First-principles data

Compound & Space group & Method & Cell volume per atom [Å3/atom] & experiment \\
\hline
Mn2Os & Cmcm & DFT (r2SCAN) & 13.9 & - \\
KFeSe$_{2}$ & P2$_{1}$/c, No. 14 & DFT (r2SCAN) & 28.4 & - \\
TiV$_{2}$O$_{7}$ & P2$_{1}$/m, No. 11 & r²SCAN+rVV10 & 13.9 & - \\
BaGeTeO$_{6}$ & P312, No. 149 & r²SCAN+rVV10 & 14.5 & - \\
Rb$_{2}$LiPO$_{4}$ & Cmc2$_{1}$, No. 36 & DFT (r2SCAN) & 15.6 & volume 15.45 Å³/atom (296 K, diffraction) \\
Ra$_{2}$SiO$_{4}$ & C2/m, No. 12 & DFT (r2SCAN) & 17.5 & - \\
ZrTi2S6 & P-31m & r²SCAN+rVV10 & 20.5 & - \\
LuOCl & R-3m, No. 166 & r²SCAN+rVV10 & 18.2 & - \\
V$_{2}$OsBe$_{3}$ & P6$_{3}$/mmc, No. 194 & DFT (r2SCAN) & 11.1 & - \\
Cs$_{2}$Zn$_{3}$GaP$_{4}$ & C222, No. 21 & DFT (r2SCAN) & 24.1 & - \\
Nd2O3 & P-3m1 & r²SCAN+rVV10 & 15.3 & Nd2O3 (P321): volume 15.35 Å³/atom (diffraction) \\
CoF$_4$O$_2$W & C2, #5 & DFT-PBE & 15.7 & - \\
CoPd$_{5}$P & P4/mmm, No. 123 & DFT (r2SCAN) & 14.6 & - \\
(H3O)V4O10 & Pc & r²SCAN+U & 12.7 & - \\
U$_{3}$Ir$_{4}$Ge$_{4}$ & Cm, No. 8 & DFT (r2SCAN) & 18.8 & - \\
LiLaTe$_{2}$ & I4$_{1}$/amd, No. 141 & r²SCAN+rVV10 & 32.1 & - \\